According to rev-vdW-DF2, GeSi2C2 (#44) has an energy of formation of 0.58 eV/atom.
According to DFT (PBE), BaHfPBi (R3m) has an energy of formation of -0.78 eV/atom.
At the DFT (PBE) level, lithium hexafluoromanganate(IV) (#162) (remark: doubtful: it includes the strain energy of another functional's geometry) shows an energy of formation of -2.61 eV/atom.
At the RPBE level, ordered GeS0.25Se0.5Te0.25 (#12) (remark: doubtful: it includes the strain energy of another functional's geometry) shows an energy of formation of -0.14 eV/atom.
At the DFT (PBE) level, Mg18FeCo4Ni3 (Cm) shows an energy of formation of 0.08 eV/atom.
Measurements on InTe (I4/mcm) find a formation enthalpy of -17.2 kcal/mol (298 K). According to DFT (PBE), TlSe-type indium(II) telluride (remark: doubtful: it includes the strain energy of another functional's geometry) has an energy of formation of -0.28 eV/atom.
According to r2SCAN meta-GGA, In3Ga (Cmmm) has an energy of formation of 0.05 eV/atom.
At the r2SCAN meta-GGA level, WVSe2S2 (#156) (remark: doubtful: it includes the strain energy of another functional's geometry) shows an energy of formation of -0.66 eV/atom.
At the DFT-LDA level, Hf3CaBa2O9 (#65) (remark: doubtful: it includes the strain energy of another functional's geometry) shows an energy of formation of -3.84 eV/atom.
At the DFT (PBE) level, NbZr2C3 (#164) shows an energy of formation of -0.84 eV/atom.
At the DFT (PBEsol) level, Hf2SnCaO6 (#38) shows an energy of formation of -3.04 eV/atom.
At the SCAN level, WTaCN (#8) (remark: doubtful: it includes the strain energy of another functional's geometry) shows an energy of formation of -0.62 eV/atom.
At the DFT-LDA level, AlIn2N3 (#15) (remark: doubtful: it includes the strain energy of another functional's geometry) shows an energy of formation of -0.43 eV/atom.
According to r2SCAN meta-GGA, ordered Hf0.75Ti0.25Ge (#65) (remark: doubtful: it includes the strain energy of another functional's geometry) has an energy of formation of -0.64 eV/atom.
According to DFT-LDA, Pt3Fe3Mn2 (#25) (remark: doubtful: it includes the strain energy of another functional's geometry) has an energy of formation of -0.08 eV/atom.
According to PET-MAD-S 1.6 (machine-learned potential), AgAs3 (#221) has an energy of formation of 0.56 eV/atom.
According to DFT-LDA, Pt2VSe6 (#12) (remark: doubtful: it includes the strain energy of another functional's geometry) has an energy of formation of -0.43 eV/atom.
According to DFT (PBEsol), Sn2ZrNbO8 (#115) has an energy of formation of -2.34 eV/atom.
At the DFT (PBEsol) level, GaSc2Y3N6 (#8) shows an energy of formation of -1.59 eV/atom.
According to PET-OMAD-S (machine-learned potential), MoSnTe4 (#10) has an energy of formation of -0.08 eV/atom.
At the DFT-LDA level, TiTaO4 (#65) shows an energy of formation of -3.42 eV/atom.
According to MACE-MPA-0 (machine-learned potential), CP2 (#205) has an energy of formation of 1.36 eV/atom.
According to r2SCAN meta-GGA, Ti2LaKO6 (#121) has an energy of formation of -3.36 eV/atom.
At the DFT-LDA level, Mg3ZnTe4 (P-4m2) shows an energy of formation of -0.72 eV/atom.
At the WC level, ordered GaP0.5As0.5 (#46) (remark: doubtful: it includes the strain energy of another functional's geometry) shows an energy of formation of -0.34 eV/atom.
According to r2SCAN meta-GGA, SnNi3Nb3GeSi2 (#6) has an energy of formation of -0.34 eV/atom.
Experimentally, HfSiO4 (I41/amd) has a formation enthalpy of -2050 kJ/mol (powder, 298 K, drop solution calorimetry). At the DFT (PBE) level, hafnium orthosilicate (#36) (remark: doubtful: it includes the strain energy of another functional's geometry) shows an energy of formation of -3.15 eV/atom.
When PbSe (Fm-3m) is measured, the formation enthalpy is -102.9 kJ/mol, or -0.5332 eV/atom (298 K). At the PET-MAD-S 1.6 (machine-learned potential) level, lead(II) selenide (#63) (remark: doubtful: it includes the strain energy of another functional's geometry) shows an energy of formation of -0.64 eV/atom.
According to DFT (PBE), ordered Sn0.75Ge0.25O2 (#65) has an energy of formation of -1.61 eV/atom.
According to DFT-LDA, SnHfO4 (#18) (remark: doubtful: it relaxed to a cell whose proportions differ from the given one's by over 8%) has an energy of formation of -2.95 eV/atom.
According to SevenNet-l3i5 (machine-learned potential), IrPd3Si4 (Pm) has an energy of formation of -0.58 eV/atom.
According to MACE-MPA-0 (machine-learned potential), a sheet of RbI has an energy of formation of -1.58 eV/atom.